DFT results

With GGA-PBEsol, we obtain for Ba<sub>3</sub>Al<sub>2</sub>In<sub>4</sub> (C2/m) (at 6 GPa) a volume of 27.2 Å³ per atom.
With mBEEF, we obtain for HgAl<sub>2</sub>Te<sub>4</sub> (P-42m) a volume of 33.0 Å³ per atom.
Calculations on CdAl<sub>8</sub> (I4/mmm) with PET-MAD-S 1.6 (machine-learned potential) yield a volume of 16.7 Å³ per atom.
With GGA-PBEsol, we obtain for manganese tetraboride (Pnnm) (-0.75% uniaxial strain along [001]) a volume of 7.1 Å³ per atom. Measurements on unstrained MnB4 (C2/m) find a volume of 7.33 Å³/atom (diffraction).
Calculations on Sr2Pd3ZnGe4 (P-4m2) with optB88-vdW yield a volume of 20.4 Å³ per atom.
Calculations on Hg<sub>3</sub>Zn<sub>5</sub>S<sub>6</sub>Se<sub>2</sub> (P3m1) (-1.6% biaxial strain in the (0001) plane) with GGA-PBEsol yield a volume of 21.7 Å³ per atom.
Calculations on Ba<sub>5</sub>SrLa<sub>2</sub>In<sub>8</sub> (I4/mmm) (+1% biaxial strain in the (100) plane) with GGA-PBEsol yield a volume of 34.7 Å³ per atom.
Calculations on ThCuPO (P4/nmm) with GAM yield a volume of 15.6 Å³ per atom.
With LDA, we obtain for ZrS<sub>2</sub>O<sub>8</sub> (C2/m) (remark: doubtful: it relaxed to a cell whose proportions differ from the given one's by over 8%) a volume of 11.0 Å³ per atom. Experimentally, ZrS2O8 (Pnma) has a volume of 11.60 Å³/atom (diffraction).
With optB88-vdW, we obtain for B2 WMo (Pm-3m) (+2% biaxial strain in the (001) plane) a volume of 16.3 Å³ per atom.
Calculations on Na<sub>2</sub>ScBiSe<sub>2</sub>S<sub>2</sub> (P2/m) (+0.5% biaxial strain in the (001) plane) with r²SCAN yield a volume of 23.7 Å³ per atom.
Calculations on KSrBi (P4/nmm) with AM05 yield a volume of 45.1 Å³ per atom.